Simulation summary

gallium orthovanadate (GaVO4) in Cmmm by PBE → V/N 10.2 Å³/atom
barium metagermanate (BaGeO3) in Amm2, constrained to the BaSiO3 lattice by GW (G₀W₀@PBEsol) → computed lowest direct band-gap energy E_dir 4.133 eV
ordered Si0.125Ge0.875 in P-43m, (111) plane strained biaxially by -1.6% by optB88-vdW (remark: doubtful: the gap is so narrow that the bands may be crossed or inverted) → computed lowest direct band-gap energy E_dir 0.285 eV
rhombohedral barium titanium oxide by PBEsol → total-energy difference E − E_P4mm -1.37 meV per atom
1T-platinum(IV) selenide, +2% [0001] uniaxial strain by PBE+D3(BJ) → average Poisson strain -0.323 %
TiAlSnLaO6 in F-43m, +1% [111] uniaxial strain by SCAN (remark: doubtful: the cell isn't fully relaxed) → conduction-band effective mass 1.45 m_e
Ti2HfPb3O9 in Pm by MACE-MPA-0 (machine-learned potential) → compression modulus 59 GPa
Al3Sc2Y3N8 in Cm by r2SCAN → average distance from the Al site to its 6 nearest neighbors 2.281 Å
rock-salt vanadium(II) oxide in Fm-3m by RPBE → V/N 9.5 Å³/atom; vs measured: volume = 8.74 Å³/atom (diffraction)
ordered Ca0.5Sr0.5ZrO3 in P4/mmm, P = 10 GPa by PBEsol → V/N 13.2 Å³/atom
Hf2MgO5 in Cmcm by PBEsol → conduction-band effective mass 0.48 m_e
Al10TaW in P312 by EAM (force field) → c44 13.80 GPa
ordered Hf0.5Zr0.5Si0.5Ge0.5 in Pm by PBEsol → formation enthalpy -0.88 eV per atom
ordered Si0.5Ge0.5 in P6_3/mmc by LDA → mean carrier speed at the Fermi energy 11.91 10⁵ m/s, total-energy difference E − E_Imm2 330.2 meV per atom
niobium monophosphide (NbP) in P-6m2 by WC → computed electronic band gap 0.00 eV; vs measured: NbP (non-centrosymmetric tetragonal, I41md): band gap = 0 eV (metallic, no gap)
AlB2As3 in P-6m2, P = 4 GPa by PBE+D3(BJ) → volumetric change -6.984 %
Na5NiO4 in Pmn21 by PBE+U → largest local spin magnetic moment μ_spin 2.020 μ_B
TaW4N5 in P-6m2, on the lattice of TaNb4N5 by PBEsol → density of states within about 0.2 eV of the Fermi energy 0.466 states/eV per atom
hcp iridium in P6_3/mmc, (0001) plane strained biaxially by -3% by PBE → wavenumber of the lowest-lying optical phonon at the Brillouin zone centre (negative if imaginary) 113.9 cm⁻¹
CuPt-ordered In2PAs in R3m by PBE+D4 → computed electronic band gap 0.00 eV
FeCoPtNi5 in P4/mmm, +1.2% uniaxial strain along [110] by EAM (force field) → V/N 11.3 Å³/atom
palladium (Pd) by AM05 → c44 82.00 GPa, Poisson's ratio (Voigt–Reuss–Hill average) 0.374, isotropic aggregate V_P 4.804 km/s, aggregate shear-wave velocity V_S 2.158 km/s, θ_D from the mean sound velocity 296.7 K; vs measured: C44 = 72 GPa (cubic, single crystal, 298 K, adiabatic), Poisson's ratio = 0.39 (296 K, annealed), longitudinal speed of sound = 4540 m/s (fcc, 293 K), transverse speed of sound = 1900 m/s, or 1.9 km/s (fcc), Debye temperature = 283 K (fcc, 0 K, calorimetric)
WMoTe4, sheet, +2% biaxial strain in its plane by PBEsol+SOC (remark: doubtful) → density of states within about 0.2 eV of the Fermi energy 0.183 states/eV per atom
GaYN2 in P3m1 by MACE-MPA-0 (machine-learned potential) → formation enthalpy -0.77 eV per atom